[the RPA on the volume (on r2SCAN's orbitals)] KLaO2 (P63/mmc): RPA equilibrium volume = 18.62 A^3/atom [experiment: KLaO2 (R-3m): volume = 18.49 Å³/atom (diffraction)]